First-principles data

When TaRhCoCd [I-4m2] is calculated with BEEF-vdW, the average volume per atom is 15.5 Å^3/atom.
We ran MS1 on MgLa2O4 [Cmce, orthorhombic] and found that its average volume per atom is 13.8 Å^3/atom.
We ran SOGGA on Pt2GaSn [Fdd2] and found that its average volume per atom is 17.9 Å^3/atom.
We ran EAM (force field) on WPd4Ag [Pmmm] and found that its average volume per atom is 15.8 Å^3/atom.
We ran DFT (r2SCAN) on Ta6WSi [Pm-3] and found that its average volume per atom is 17.2 Å^3/atom.
When La3TaS7 [Cmcm, orthorhombic] (biaxial ε_∥ = +3%, (001) plane) is calculated with DFT-PBEsol, the average volume per atom is 23.8 Å^3/atom.
When RuCoNi2Al4 [Amm2, orthorhombic] is calculated with DFT-PBEsol, the average volume per atom is 12.0 Å^3/atom.
We ran SOGGA on CsCN [Cc, monoclinic] (under 0.5 GPa) and found that its average volume per atom is 29.3 Å^3/atom.
We ran DFT-PBEsol on Mn2Ga3 [P4/m, tetragonal] (ferromagnetic) and found that its average volume per atom is 13.5 Å^3/atom.
When WCu3 [Immm, orthorhombic] is calculated with HSE03, the average volume per atom is 12.7 Å^3/atom.
We ran DFT (r2SCAN) on KHg2PSe4 [I222, orthorhombic] and found that its average volume per atom is 28.1 Å^3/atom.
We ran EAM (force field) on Pt4NiCu5 [C2/m, monoclinic] and found that its average volume per atom is 12.3 Å^3/atom.
We ran vdW-DF2 on YGaI [P-3m1, trigonal] and found that its average volume per atom is 31.7 Å^3/atom.
When PtSSe [P3m1, trigonal] (biaxial ε_∥ = +1.5%, (0001) plane) is calculated with rev-vdW-DF2, the average volume per atom is 19.3 Å^3/atom.
We ran DFT (r2SCAN) on LaY3Si4 [Cm, monoclinic] (Cm-type order, 44% pairs of dissimilar atoms) and found that its average volume per atom is 22.8 Å^3/atom.
When gamma-TiAl [P4/mmm, tetragonal] (-0.5% axial strain in the [001] direction) is calculated with MACE-MPA-0 (machine-learned potential), the average volume per atom is 16.1 Å^3/atom.
We ran PET-MAD-S 1.6 (machine-learned potential) on WAl4 [I4/m] and found that its average volume per atom is 15.1 Å^3/atom.
We ran optB86b-vdW on β-Sn and found that its average volume per atom is 27.7 Å^3/atom. As measured, it has a volume of 27.05 Å³/atom (diffraction).
We ran hybrid DFT (HSE06) on Nb2Rh2In [I4/mmm, tetragonal] (remark: doubtful: it relaxed to a cell whose proportions differ from the given one's by over 8%) and found that its average volume per atom is 16.8 Å^3/atom.
When Lu2Pt [Pnma, orthorhombic] is calculated with DFT (r2SCAN), the average volume per atom is 23.2 Å^3/atom.
We ran DFT-PBEsol on ScGeIO6 [P312, trigonal] (remark: doubtful: the cell's symmetry or starting geometry may have kept it from a lower structure) and found that its average volume per atom is 12.9 Å^3/atom.
When ZnTi2Te4 [C2/m, monoclinic] is calculated with PET-OMat-S (machine-learned potential), the average volume per atom is 25.2 Å^3/atom.
We ran MACE-MPA-0 (machine-learned potential) on Y4Sb3S [Pmm2, orthorhombic] (biaxial ε_∥ = +1.5%, (100) plane) and found that its average volume per atom is 29.6 Å^3/atom.
When CdHg4Se2Te3 [I-4m2] is calculated with SG4, the average volume per atom is 32.2 Å^3/atom.